Simulation summary

[PBEsol] SnSi6C7 in R3m, -3% uniaxial strain along [1-100]: average volume per atom = 10.9 Å3/atom
[SevenNet-l3i5 (machine-learned potential)] IrSn2 in Fm-3m, at 2 GPa: average volume per atom = 21.8 Å3/atom [experiment: IrSn2 (Fm-3m) at ambient pressure: volume = 21.22 Å³/atom (diffraction)]
[PBE+D3(BJ)] Au2CdGeO4 in P-3m1: average volume per atom = 13.6 Å3/atom
[PET-OMAD-S (machine-learned potential)] In5AlP5As in P3m1: average volume per atom = 25.0 Å3/atom
[PET-OMAD-S+D3(BJ) (machine-learned potential)] LiAuI4 in P2_1/c, +1.5% biaxial strain in the (001) plane: average volume per atom = 29.7 Å3/atom [experiment: unstrained LiAuI4 (P21/c): volume = 33.09 Å³/atom (diffraction)]
[PBEsol] Cu3Au-type PaIr3, +2.4% biaxial strain in the (001) plane: average volume per atom = 16.9 Å3/atom [experiment: unstrained PaIr3 (Pm-3m): volume = 16.57 Å³/atom (diffraction)]
[rev-vdW-DF2] GeBi4Te7 in P-3m1, -1.5% biaxial strain in the (0001) plane: average volume per atom = 33.1 Å3/atom
[PET-OMAD-S (machine-learned potential)] TaMoGeSi3 in Amm2, +1.5% biaxial strain in the (001) plane: average volume per atom = 14.5 Å3/atom
[PBE+D3(BJ)] ordered WSe0.25S1.75 in Cm, -2.4% biaxial strain in the (100) plane: average volume per atom = 17.0 Å3/atom
[PBEsol] D022 TaAl3 in I4/mmm, +1% uniaxial strain along [110]: average volume per atom = 15.7 Å3/atom [experiment: unstrained TaAl3 (I4/mmm): volume = 15.75 Å³/atom (293 K, diffraction)]
[PBEsol] HfTaNb2Si8 in Imm2: average volume per atom = 15.1 Å3/atom
[PBEsol] ordered Cd0.5Zn0.5S0.5Se0.5 in P3m1: average volume per atom = 23.5 Å3/atom
[PBE+U] ordered CoTa0.5Nb0.5O4 in C2/m: average volume per atom = 11.9 Å3/atom
[r2SCAN] Au3Ge in Fm-3m: average volume per atom = 17.9 Å3/atom
[PBE+D3(BJ)] Cd3SeTe2 in P3m1: average volume per atom = 32.6 Å3/atom
[AM05] ordered In0.25Ga0.75As0.5Sb0.5 in P3m1, +2.4% biaxial strain in the (0001) plane: average volume per atom = 28.6 Å3/atom